Calculated properties

PBE+D3(BJ) gives AlBNAs in P-6m2, no. 187 (biaxially strained by +1% in the (0001) plane) an electron effective mass m* of 0.26 m_e.
DFT (PBE) predicts that Si6GeSn5 in P3m1 (-3% biaxial strain in the (0001) plane) has a lattice strain Δd/d0 of the (0001) planes of 1.104 %.
WC gives FeCo2Ni4Au in Pmm2 (+2% biaxial strain in the (100) plane) a net magnetic moment μ of 1.05 μB per atom.
PET-OMAD-S (machine-learned potential) gives BST 50/50 in P4/mmm, no. 123 (+1.5% strain along [001], no Poisson relaxation) a strain energy per atom of 2.528 meV per atom and an axial stress under uniaxial loading (tensile positive) of 4.336 GPa.
rev-vdW-DF2 gives NbVWS8 in Cm, no. 8 (pressure: 2 GPa) a DOS near EF (about ±0.4 eV) of 0.300 states/eV per atom.
DFT (PBE) gives TaVO5 in Pm a mean atomic volume of 12.9 Å3/atom. Experiment gives TaVO5 (Pnma) a volume of 16.19 Å³/atom (diffraction).
PBE+D3(BJ) predicts that β-GaS in P63/mmc (-0.75% biaxial strain in the (0001) plane) has an a-axis lattice constant of 3.560 Å, a c of 15.47 Å, a ρ of 3.983 g/cm3, an average nearest-neighbor distance of 2.333 Å, a shortest S nearest-neighbour distance of 2.333 Å and a longest S–neighbour distance in the first coordination sphere of 2.333 Å. Experimentally, unstrained GaS (hexagonal (lamellar), P63/mmc) has a density of 3.86 g/cm³. Experimentally, unstrained GaS (hexagonal, P63/mmc) has a = 3.587, c = 15.492 Å.
DFT (PBE) gives cubic lead hafnium oxide an electron effective mass m* of 0.28 m_e.
DFT (PBEsol) gives bismuth monotelluride in Fm-3m, no. 225 a mean atomic volume of 32.7 Å3/atom. As measured, it has a volume of 33.85 Å³/atom (diffraction).
MACE-MPA-0 (machine-learned potential) predicts that ScAl3O6 in P-3m1, no. 164 has an E_form of -3.22 eV atom⁻¹.
DFT (PBEsol) gives InCuO in Cmme, no. 67 (pressure: 6 GPa) (remark: doubtful) an a-axis lattice constant of 6.041 Å, a lattice parameter b of 8.820 Å and a ΔV/V0 of -13.41 %.
DFT (PBEsol) predicts that Ca2RuTaO6 in P4/mmm, no. 123 (constrained to the Sr2RuTaO6 lattice) has a net magnetic moment μ of 0.10 μB per atom.